Simulation summary

Task: estimate the LDA result for a neutral Se-on-S antisite (Se_S) in monoclinic ordered GaSe0.75S0.25 in C2/m (32-atom cell, from the pure elements) (remark: doubtful: it includes the strain energy of another functional's geometry).
Answer: energy of formation 0.29 eV

Task: estimate the PBEsol result for the (010) surface of Ga2S3 in Cm (7.3 Å film).
Answer: mean nearest-neighbour (NN) spacing 2.221 Å, z_max − z_min of the slab's atomic positions 8.131 Å and min. internuclear distance 2.138 Å

Task: estimate the LDA result for Si substituting for Sb (site 3 of 7) in In2Ga5Sb7 in Cm (1 in 21) (remark: doubtful: it includes the strain energy of another functional's geometry).
Answer: substitution energy 0.70 eV

Q: What does OFR2 give for cubic YScPd2 intermetallic in Fm-3m?
A: The density of states N(E) averaged over approximately EF ± 0.4 eV is 0.665 states/eV per atom.

Q: What does SOGGA give for Y substituting for Ca in CaO2 in C2/c (12.5% Y)?
A: The net spin magnetic moment per cell is 0.998 Bohr magnetons and the largest local magnetic moment (spin contribution) is 0.200 Bohr magnetons.

Task: estimate the r2SCAN result for the (010) facet of orthorhombic Ag2Cu7Al3 intermetallic in Imm2 (11.1 Å film) (remark: doubtful).
Answer: density of states N(E) averaged over approximately EF ± 0.2 eV 0.282 states/eV per atom

Q: What does HSE06 give for the tetragonal ordered Zr0.5Ti0.5N(001) surface in I4_1/amd (8.8 Å film)?
A: The density of states N(E) averaged over approximately EF ± 0.2 eV is 0.383 states/eV per atom.

Q: What does PBEsol give for a neutral vacant Ni site (Va_Ni) in orthorhombic SrNi2Si (strontium nickel silicide) in Pmmn (32-atom cell)?
A: The density of states N(E) averaged over approximately EF ± 0.4 eV is 0.497 states/eV per atom.

Task: estimate the r2SCAN result for tetragonal BaMg2Ag4 intermetallic in I4/mmm.
Answer: unit-cell parameter a 7.347 Å and c-axis lattice parameter 5.809 Å

Task: estimate the vdW-DF-cx result for tetragonal Y3Rh2Sn intermetallic in P4/mmm.
Answer: density of states N(E) averaged over approximately EF ± 0.2 eV 0.521 states/eV per atom

Q: What does PET-MAD-S 1.6 (machine-learned potential) give for a La-on-Lu substitution (La_Lu) in cubic LuPo in Fm-3m (1 in 16)?
A: The substitution energy is -1.59 eV.

Task: estimate the SevenNet-0 (machine-learned potential) result for a Mo-on-Fe substitution (Mo_Fe) in cubic FeSi (iron silicide) in Pm-3m (1 in 16).
Answer: substitution energy 0.62 eV

Q: What does HSE06 give for NbCo2Ni2Ag in Imm2?
A: The net magnetic moment μ is 0.68 Bohr magnetons per atom.

Task: estimate the r2SCAN result for Ta substituting for Cd in ilmenite CdSnO3 in R-3 (1 in 8).
Answer: unit-cell parameter a 5.561 Å, c-axis lattice parameter 14.85 Å, avg. dopant–NN distance (6 neighbors) 2.029 Å and atomic volume change ΔΩ/Ω0 1.141 %

Q: What does HSE03 give for tetragonal MgFe4Rh5 intermetallic in P4/mmm?
A: The density of states N(E) averaged over approximately EF ± 0.2 eV is 0.257 states/eV per atom, the near-EF spin polarization is -39.14 % and the largest local magnetic moment (spin contribution) is 3.681 Bohr magnetons.

Task: estimate the vdW-DF-C09 result for Ba2La2CuAgO8 in Amm2.
Answer: density of states N(E) averaged over approximately EF ± 0.4 eV 0.259 states/eV per atom

Q: What does GW (G₀W₀@r2SCAN) give for a Ga-on-Al substitution (Ga_Al) (site 2 of 3) in triclinic ordered In0.5Al1.5BAs3 in P1 (1 in 6)?
A: The theoretical largest eigenvalue gap in the neighborhood of the Fermi level is 0.527 eV and the theoretical ε(lowest unoccupied) − ε(highest occupied) is 0.527 eV.

Task: estimate the vdW-DF2 result for the (110) facet of orthorhombic Mg4La2PtAg intermetallic in Amm2 (3.9 Å film).
Answer: vacuum work function 2.34 eV

Task: estimate the r2SCAN result for In2GaBi3 in P2/m.
Answer: theoretical band-gap energy 0.00 eV

Task: estimate the optPBE-vdW result for orthorhombic ordered Sn4As3Se0.5S0.5 in Immm.
Answer: density of states N(E) averaged over approximately EF ± 0.4 eV 0.442 states/eV per atom

Task: estimate the AM05 result for a neutral vacant Hg site (Va_Hg) (site 1 of 3) in orthorhombic ordered HgSe0.75Te0.25 in Pmn2_1 (32-atom cell, from the pure elements) (remark: doubtful: it includes the strain energy of another functional's geometry).
Answer: energy of formation 2.07 eV

Task: estimate the LDA result for a two-dimensional crystal of monoclinic SnSe (tin selenide) in P2_1/m (1 layer) (remark: doubtful: the cells may differ in a second way, such as a distortion that only some of them made, so their differences needn't come from the stated change).
Answer: theoretical band-gap energy 0.57 eV
Measurements on SnSe (alpha phase monolayer, staggered black-phosphorus type, Pnma) find a band gap of 2.12 eV (monolayer, film, 4.2 K, scanning tunneling spectroscopy).

Q: What does PET-OMAD-S (machine-learned potential) give for tetragonal Ga2TeSe4 in I4/m?
A: The formation enthalpy is -0.41 eV/atom.

Task: estimate the HSE12 result for rhombohedral La3Ir7Rh2 intermetallic in R-3m.
Answer: density of states N(E) averaged over approximately EF ± 0.4 eV 0.560 states/eV per atom